When BaBiPS4 in C2/m, #12 is calculated with r²SCAN, the ΔE_f is -0.91 eV per atom. We ran DFT-LDA on a free-standing 2D crystal of CoCrS2Br2 (-2% uniaxial strain along a shortest lattice vector) and found that its max. atomic spin moment m_s is 2.615 μB. We ran r²SCAN on K2RuF6 in P-3m1, #164 and found that its power reflection coefficient at 589 nm is 6.314 %, its n(589 nm) is 1.671, its optical constant k at λ = 589 nm is 0.001, its n(193 nm) is 2.056 and its optical constant k at λ = 193 nm is 0.117. We ran GGA-PBEsol on Bi2RuAlO6 in R-3m (on the lattice of Bi2RuFeO6) and found that its electronic density of states near the Fermi level (within about 0.2 eV) is 0.328 states/eV per atom, its electron spin polarization in an energy window around E_F is -89.86 % and its max. atomic spin moment m_s is 0.771 μB. We ran GGA-PBEsol on Fe4Ir in I4/m (-1.2% biaxial strain in the (100) plane) and found that its magnetic moment is 2.01 Bohr magnetons per atom. We ran GAM on Ti2Co3Al3 in P4mm, #99 and found that its ΔE_f is -0.27 eV per atom. When ScInCr2O8 in P-3m1, #164 is calculated with MS-PBEl, the ΔE_f is -1.90 eV per atom. We ran GGA-PBEsol on Ti3VC2P2 in P-6m2, #187 (P-6m2 order with 20% unlike pairs) and found that its calculated bandgap is 0.00 eV. We ran rVV10 on V2SnPt2Te10 in Cm, #8 and found that its avg. NN distance at the Te site (3 neighbors) is 2.809 Å. We ran HISS on Y3Ni4Ge4 in Immm, #71 and found that its electronic density of states near the Fermi level (within about 0.4 eV) is 0.316 states/eV per atom. We ran PET-MAD-S 1.6 (machine-learned potential) on Ag2SbGaTe4 in Ama2 and found that its volume per atom is 33.9 Å3/atom. We ran HSEsol on a sheet of InCl3 and found that its calculated minimum direct band gap is 5.325 eV. When BaPd2Cd in Pmmn, #59 is calculated with r²SCAN, the electronic density of states near the Fermi level (within about 0.2 eV) is 0.379 states/eV per atom. When Fe14AlSi in Cmmm, #65 is calculated with HSE, the calculated bandgap is 0.00 eV. We ran HSE on SrCuGe in P6_3/mmc, #194 and found that its volume per atom is 23.9 Å3/atom. When ScTiAg4 in P4/mmm, #123 is calculated with SOGGA, the volume per atom is 17.0 Å3/atom. We ran PBEsol+D3 on zinc-blende MgSe in F-43m and found that its reciprocal of the direction-averaged inverse hole effective mass is 0.505 mₑ. When C22H18N2O2S4 in P21/c is calculated with rVV10 (remark: without LO-TO splitting), the highest phonon wavenumber at q = 0 (without LO–TO splitting) is 3108 1/cm. We ran HSE on CdHg3MgTe5 in R3m, #160 (at 1.5 GPa) and found that its calculated bandgap is 0.60 eV. When Lu3AlO6 in R3 (at 9 GPa) is calculated with PET-OMAD-S+D3(BJ) (machine-learned potential), the volume per atom is 11.2 Å3/atom. We ran rSCAN on CuCd2InSe4 in Cm, #8 (remark: doubtful: it includes the strain energy of another functional's geometry) and found that its ΔE_f is -0.62 eV per atom. When Y5AgSe8 in I-4, #82 (+3.38% shear strain between [001] and [100]) is calculated with DFT-LDA, the median photon energy of the optical transitions is 3.893 eV. We ran HSE on LaYScAlO6 in R3, #146 and found that its calculated bandgap is 5.96 eV. We ran r²SCAN on Ga2SbPAs2 in P3m1, #156 and found that its ΔE_f is -0.18 eV per atom. When Fe6PtPd in Fm-3m (+1.5% uniaxial strain along [001], other dimensions held) is calculated with MACE-MPA-0 (machine-learned potential), the E_strained − E_unstrained is 1.577 meV atom⁻¹ and the uniaxial stress σ (positive in tension) is 2.627 GPa. When K in Im-3m is calculated with GGA-PBEsol (remark: doubtful), the volume per atom is 68.2 Å3/atom. When K (Im-3m) is measured, the volume is 72.23 Å³/atom (78 K, diffraction). When CaMg2Ag4 in I4/mmm, #139 is calculated with HSE (remark: doubtful), the electronic density of states near the Fermi level (within about 0.2 eV) is 0.226 states/eV per atom. When H2Ca2O3 in P-3m1, #164 is calculated with HSE06+BSE, the electron–hole binding energy of the lowest direct excitonic state is 0.714 eV, the excitation energy of the lowest-lying bright excitonic state is 4.783 eV and the 589 nm refractive index with excitonic contributions included is 1.758. We ran WC on MgCdSe2 in P3m1 (remark: doubtful: it includes the strain energy of another functional's geometry) and found that its ΔE (vs. P-6m2 phase) is -64.63 meV atom⁻¹. We ran GW (G0W0@r2SCAN) on ZnIn2GeO6 in R3, #146 (-2.4% uniaxial strain along [0001]) and found that its calculated bandgap is 3.38 eV. We ran PET-OMAD-S (machine-learned potential) on Hf3ZrRu4 in C2/m and found that its Voigt–Reuss–Hill shear modulus is 93.39 GPa, its Young's modulus (Voigt–Reuss–Hill average) is 241.3 GPa, its ω_max(Γ) of the simulation cell is 226.8 1/cm, its relative energy E_rel (reference: Pmmm ordering) is 0.041 meV atom⁻¹, its Poisson's ratio ν_H in the Hill approximation is 0.292 and its longitudinal wave speed c_L in a polycrystal is 4.963 km s⁻¹. We ran SOGGA11 on MnPt2Zn in R-3m, #166 and found that its magnetic moment is 0.00 Bohr magnetons per atom.